Simulation summary

MnCu2Ga in Fm-3m, (110) surface, 8.3 Å film by DFT-r2SCAN (remark: doubtful) → spin polarization ratio near the Fermi energy -19.84 %
VHf$_2$TaC$_4$ in R-3m, No. 166 by DFT-r2SCAN → ΔE$_f$ -0.87 eV/atom
TiFePt$_2$(100) surface in I4/mmm, No. 139, 5.8 Å film by DFT-PBEsol (remark: doubtful) → E$_{surf}$ 2.68 J/m2
Ta$_3$Pd$_2$ in I4/mmm, No. 139 by DFT-r2SCAN → DOS within ~0.4 eV of E$_F$ 0.689 states/eV per atom
HfNiAuAl in P-3m1, No. 164 by optB88-vdW → DOS within ~0.4 eV of E$_F$ 0.470 states/eV per atom
LaAuS$_2$(010) surface in C2/m, No. 12, 9.2 Å film by DFT-r2SCAN → calculated minimum vertical band gap 2.042 eV
vanadium monoboride in Pnma, No. 62 by r2SCAN-L → calculated E$_g$ 0.00 eV; vs experimental value: VB (Cmcm): band gap 0 eV (metallic, no gap)
NaLiMnI$_3$Br in P1, No. 1 by DFT-r2SCAN → longitudinal wave speed c$_L$ in a polycrystal 1.781 km/s, isotropic aggregate V$_S$ 0.828 km/s, Debye characteristic temperature from elastic data 81.87 K
Hf$_5$MoRu$_4$(101) surface in P4/mmm, No. 123, 12.6 Å film by DFT-HSE06 → electron work function 3.59 eV
NaRuBi$_2$O$_6$(001) surface in P2$_1$/c, No. 14, 8.0 Å film by SevenNet-l3i5 (machine-learned potential) (remark: not the ground state) → E$_{surf}$ 0.56 J/m2
B2 NiAl in Pm-3m, Rh substituting for Ni, 1 in 16 by DFT-r2SCAN → substitution energy E$_{sub}$ -0.79 eV
In$_5$Al$_2$Sb$_7$ in Imm2, No. 44, neutral Sb-site vacancy (site 1 of 4), 28-atom cell, from the pure elements by DFT-r2SCAN → formation enthalpy 2.88 eV
Ba$_3$SiO(001) surface in Pnma, No. 62, 7.4 Å film by DFT-HSE06 → average nearest-neighbour interatomic distance 2.714 Å, film thickness measured between the outermost atomic centers 6.405 Å, shortest interatomic contact 2.452 Å
Ag$_5$Cu$_4$(10-10) surface in P31m, No. 157, 4.1 Å film by DFT-PBEsol → E$_{surf}$ 1.33 J/m2
Mg$_4$AuCu in I422, No. 97, neutral Au-on-Mg antisite defect, 48-atom cell, from the pure elements by DFT-r2SCAN → formation enthalpy -0.19 eV
SnAsTe$_3$, Pb substitutional on As in a sheet, 1 in 7 by DFT (LDA) (remark: doubtful: the cells may differ in a second way, such as a distortion that only some of them made, so their differences needn't come from the stated change) → DOS within ~0.4 eV of E$_F$ 0.443 states/eV per atom
RbSnCl3 in Amm2 by PET-OMat-S (machine-learned potential) (remark: doubtful: it relaxed to a cell whose proportions differ from the given one's by over 8%) → volume 38.7 Å³/atom
Cs$_2$LiFeCl$_6$, (110)-oriented film, about 14 Å thick by HISS (remark: not the ground state) → net magnetic moment μ 0.50 μB per atom
ordered W$_{0.75}$Mo$_{0.25}$ in P4/nmm, No. 129 by DFT-HSE06 (remark: doubtful: it includes the strain energy of another functional's geometry) → ΔE$_f$ 0.00 eV/atom
BaMgBiF(100) surface in P4/nmm, No. 129, 9.3 Å film by r2SCAN+D3(BJ)-ATM → VBM depth below vacuum 3.27 eV
NiSi2 in Fm-3m by optB88-vdW → DOS within ~0.4 eV of E$_F$ 0.327 states/eV per atom
Li$_3$SbNi$_2$O$_6$(010) surface in C2/m, No. 12, 8.9 Å film by DFT-PBEsol → largest local spin magnetic moment μ$_{spin}$ 1.550 μB
NiCu$_2$Sn$_4$(10-11) surface in R-3m, No. 166, 10.8 Å film by DFT (LDA) (remark: doubtful: it includes the strain energy of another functional's geometry) → E$_{surf}$ 1.04 J/m2
Sc$_5$ZrAu$_4$(110) surface in P4/mmm, No. 123, 7.0 Å film by DFT-r2SCAN → DOS within ~0.2 eV of E$_F$ 0.988 states/eV per atom
MgZn$_4$S$_4$Te(11-20) surface in R3m, No. 160, 3.9 Å film by DFT-r2SCAN → E$_{surf}$ 0.34 J/m2
BaPt2Al2 in P4/nmm, (100) surface, 11.1 Å film by MS1 (remark: doubtful: it includes the strain energy of another functional's geometry) → E$_{surf}$ 0.90 J/m2
RhBO$_3$ in R-3c, No. 167, Pt substitutional on Rh, 1 in 8 by mBJ → total spin moment per cell 1 μB, largest local spin magnetic moment μ$_{spin}$ 0.539 μB
BaMo$_3$Se$_3$(0001) surface in P6$_3$/m, No. 176, 11.2 Å film by vdW-DF3-opt1 → electron work function 3.42 eV
ordered Ta$_{1.5}$Nb$_{0.5}$Mn, (110)-oriented film, about 9 Å thick ({110} on the underlying cubic axes), with Ti for the outermost Mn by DFT-r2SCAN → DOS within ~0.2 eV of E$_F$ 1.086 states/eV per atom
Pt$_3$Sb$_2$ in Ibam, No. 72 by PET-OMAD-S (machine-learned potential) → ΔE$_f$ -0.34 eV/atom
sodium gallate in I-42d, No. 122 by SevenNet-0 (machine-learned potential) → volume 13.5 Å³/atom; vs experimental value: NaGaO2 (Pna21): volume 13.12 Å³/atom (diffraction)
Sc$_3$RuAg$_2$(110) surface in P4/mmm, No. 123, 9.2 Å film by PET-OMAD-S (machine-learned potential) → E$_{surf}$ 1.41 J/m2